Formula & Space group & Case & Functional & Calculated smallest valence-to-conduction band gap at the same k-point [eV] & experiment \\
\hline
KNa$_2$P(110) & Fm$\bar{3}$m, #225 & 5.1 Å thick layer & HSE & 0.591 & - \\
MgBeCd$_2$Te$_4$(010) & Cm, #8 & 4.4 Å thick layer & r²SCAN & 2.866 & - \\
SrAgBi(110) & F$\bar{4}$3m, #216 & 7.5 Å thick layer & TM & 0.424 & - \\
CdZn4S2Te3 & R3m & - & HSE & 1.333 & - \\
InAl$_2$P$_2$Sb(100) & Imm2, #44 & 12.3 Å thick layer & GGA-PBEsol & 0.952 & - \\
Ag2GeSSe2 & Cmc21 & (010) surface, 10.7 Å film & HSE & 1.770 & - \\
molybdenum ditelluride & P$\bar{6}$m2, #187 & - & r²SCAN+rVV10 & 1.072 & MoTe2 (P63/mmc): smallest direct gap 1.06 eV (spectroscopic ellipsometry) \\
CdZnO2 & Pna21 & (100) surface, 5.9 Å film & HSE & 2.150 & - \\